First-principles data

Calculations on RbMoTeO$_6$ in P312 (uniaxial strain ε = +1% along [0001]) with HSE yield an electronic density of states near the Fermi level (within about 0.2 eV) of 0.168 states/eV per atom. With HSE, we obtain for WMoRu2 in Cmmm (on the lattice of WMoPt2) an electronic density of states near the Fermi level (within about 0.2 eV) of 0.948 states/eV per atom and a Fermi velocity averaged over the Fermi surface of 5.021 10⁵ m/s. Calculations on L12 Pt$_3$Ni in Pm$\bar{3}$m with LDA (remark: doubtful) yield an electronic density of states near the Fermi level (within about 0.2 eV) of 1.668 states/eV per atom, a Fermi velocity averaged over the Fermi surface of 2.831 10⁵ m/s and a spin polarization near the Fermi level of -41.18 %. Calculations on the Sr-Cu-In compound SrCu$_4$In in F$\bar{4}$3m with MS-PBEl yield an electronic density of states near the Fermi level (within about 0.2 eV) of 0.443 states/eV per atom. Calculations on Zn2ScSn in P4/mmm with GGA-PBEsol yield an electronic density of states near the Fermi level (within about 0.2 eV) of 0.291 states/eV per atom, a Fermi velocity averaged over the Fermi surface of 8.210 10⁵ m/s, a VRH shear modulus G of 54.91 GPa, a Young's modulus E in the Hill approximation of 135.2 GPa, an elastic tensor component C$_{11}$ of 155.2 GPa and an elastic tensor component C$_{12}$ of 60.62 GPa. Calculations on the Sc-Y-Ir compound ScYIr$_4$ in F$\bar{4}$3m with rVV10 yield an electronic density of states near the Fermi level (within about 0.2 eV) of 0.752 states/eV per atom. Calculations on AuCd-type NbPt (shear strain of +5.4% between the [010] and [001] directions) with PBEsol+SOC yield an electronic density of states near the Fermi level (within about 0.2 eV) of 0.880 states/eV per atom and a Fermi velocity averaged over the Fermi surface of 3.800 10⁵ m/s. With vdW-DF, we obtain for the Ga-Al-Bi compound GaAlBi$_2$ in R3m an electronic density of states near the Fermi level (within about 0.2 eV) of 0.076 states/eV per atom. Calculations on yttrium zirconium antimonide (YZrSb$_2$) in R$\bar{3}$m with r²SCAN+SOC yield an electronic density of states near the Fermi level (within about 0.2 eV) of 0.529 states/eV per atom and a Fermi velocity averaged over the Fermi surface of 4.863 10⁵ m/s. Calculations on yttrium tantalum germanide (YTa$_2$Ge$_2$) in I4/mmm with WC yield an electronic density of states near the Fermi level (within about 0.2 eV) of 0.298 states/eV per atom. With LDA, we obtain for silver manganese lead telluride (Ag$_2$MnPbTe$_4$) in I$\bar{4}$2m an electronic density of states near the Fermi level (within about 0.2 eV) of 0.472 states/eV per atom, a spin polarization near the Fermi level of 27.10 % and a maximum atom-resolved spin moment of 3.698 μ_B. With PBEsol+SOC, we obtain for the Cr-Mn-Ni compound CrMn$_2$Ni in Fm$\bar{3}$m (remark: doubtful) an electronic density of states near the Fermi level (within about 0.2 eV) of 1.115 states/eV per atom, a maximum atom-resolved spin moment of 2.412 μ_B and a maximum absolute site-resolved orbital moment m$_{orb}$ of 0.040 μ_B. Calculations on the La-Sc-Ni-In compound LaScNi$_4$In$_2$ in P$\bar{6}$m2 (using the LaYNi$_4$In$_2$ cell parameters) with LDA yield an electronic density of states near the Fermi level (within about 0.2 eV) of 0.673 states/eV per atom. Calculations on RhCo2Al4 in R-3m with HSE yield an electronic density of states near the Fermi level (within about 0.2 eV) of 0.478 states/eV per atom. With OFR2, we obtain for CoTeI in Pmmn (+2.4% uniaxial strain along [100]) an electronic density of states near the Fermi level (within about 0.2 eV) of 0.402 states/eV per atom. With HSE, we obtain for the Mo-Cr-Fe compound Mo$_2$Cr$_3$Fe in R$\bar{3}$m (uniaxial strain ε = -3% along [11$\bar{2}$0]) an electronic density of states near the Fermi level (within about 0.2 eV) of 0.710 states/eV per atom, a total energy per atom referenced to zero strain of 8.977 meV/atom and a uniaxial stress (+ tensile, − compressive) of -8.069 GPa. Calculations on tetrataenite (NiFe) (+1.5% (110) biaxial strain, out-of-plane dimension fixed) with LDA+SOC yield an electronic density of states near the Fermi level (within about 0.2 eV) of 0.735 states/eV per atom, a maximum atom-resolved spin moment of 2.565 μ_B and a maximum absolute site-resolved orbital moment m$_{orb}$ of 0.060 μ_B. When unstrained NiFe (alloy, Fm-3m) is measured, the ordered moment is 2.6 μB (for Fe, neutron diffuse scattering). Calculations on Ta$_2$MoSe$_4$Te$_2$ in P3m1 (uniaxial strain ε = -1.2% along [11$\bar{2}$0]) with rVV10 yield an electronic density of states near the Fermi level (within about 0.2 eV) of 0.722 states/eV per atom, a total energy per atom referenced to zero strain of 1.229 meV/atom and a uniaxial stress (+ tensile, − compressive) of -1.408 GPa. Calculations on calcium manganese phosphide (CaMn$_2$P$_2$) in P$\bar{3}$m1 (uniaxial strain ε = +0.75% along [0001]) with LDA yield an electronic density of states near the Fermi level (within about 0.2 eV) of 0.735 states/eV per atom, a spin polarization near the Fermi level of 11.65 % and a maximum atom-resolved spin moment of 1.967 μ_B. Experiment gives unstrained CaMn2P2 (P-3m1) an ordered moment of 4.2 μB (single crystal, for Mn, 6 K, single-crystal neutron diffraction). Calculations on AgBrCl in P2$_1$/m (uniaxial strain ε = +1% along [010]) with vdW-DF-C09 yield an electronic density of states near the Fermi level (within about 0.2 eV) of 0.803 states/eV per atom, a total energy per atom referenced to zero strain of 0.432 meV/atom and a uniaxial stress (+ tensile, − compressive) of 0.358 GPa. Calculations on manganese palladium platinum oxide (MnPd$_2$PtO$_6$) in Cmmm with TASK yield an electronic density of states near the Fermi level (within about 0.2 eV) of 0.298 states/eV per atom, a spin polarization near the Fermi level of 8.42 % and a maximum atom-resolved spin moment of 4.456 μ_B. With WC, we obtain for the La-Pt-Hg compound La$_2$Pt$_2$Hg in Immm an electronic density of states near the Fermi level (within about 0.2 eV) of 0.581 states/eV per atom. With GGA-PBEsol, we obtain for RbLiZnF6 in P312 (remark: doubtful: two programs disagree under PBEsol) an electronic density of states near the Fermi level (within about 0.2 eV) of 1.242 states/eV per atom. Calculations on Zr3TiBi2As2 in P3m1 (on the lattice of Zr3TiBi2P2) with r²SCAN+SOC yield an electronic density of states near the Fermi level (within about 0.2 eV) of 0.274 states/eV per atom.